Task: estimate the DFT (PBEsol) result for Al2CS (R3m) (-1% (0001) biaxial strain).
Answer: calculated minimum direct band gap 1.623 eV

Q: What does PBE0@PBE give for AlB3N4 (Pmm2) (at p = 1 GPa)?
A: The calculated minimum direct band gap is 4.854 eV.

Task: estimate the HSE06 hybrid DFT result for Ge4SSeTe2 (C2/m).
Answer: calculated minimum direct band gap 0.285 eV

Q: What does HSE06@PBE give for LaBi3O8 (Cm) (+4.5% (100) biaxial strain)?
A: The calculated minimum direct band gap is 2.069 eV.

Q: What does PW91 give for SnSiO4 (C2)?
A: The calculated minimum direct band gap is 3.060 eV.

Q: What does DFT (PBE) give for a 2D form of GST124?
A: The calculated minimum direct band gap is 0.554 eV.

Experiment gives BiTaO4 (P-1) at ambient pressure a band gap of 3.06 eV (powder, UV-vis diffuse reflectance).
Q: What does HSE06@PBE give for BiTaO4 (P-1) (at 5 GPa)?
A: The calculated minimum direct band gap is 4.249 eV.

Experiment gives HgTe (F-43m) a band gap of 0 eV (a semimetal, at an unstated temperature).
Q: What does HSE06@PBE give for cinnabar-type mercury telluride?
A: The calculated minimum direct band gap is 0.911 eV.

Q: What does GW (G0W0@PBE) give for In3AlN4 (P-43m)?
A: The calculated minimum direct band gap is 1.134 eV.

Q: What does B3PW91 give for In2PAs (P3m1)?
A: The calculated minimum direct band gap is 0.798 eV.

In experiments on La2O3 (C-form, Ia-3), the optical gap is 5.6 eV (film, onset of strong absorption, UV absorption edge).
Q: What does PBE+D3(BJ) give for hexagonal lanthanum oxide (P-3m1) (+2% axial strain in the [0001] direction)?
A: The calculated minimum direct band gap is 3.971 eV.

Task: estimate the HSE06@PBE result for Sr2GaTaO6 (I4/m) (-2% uniaxial strain along [001]).
Answer: calculated minimum direct band gap 6.036 eV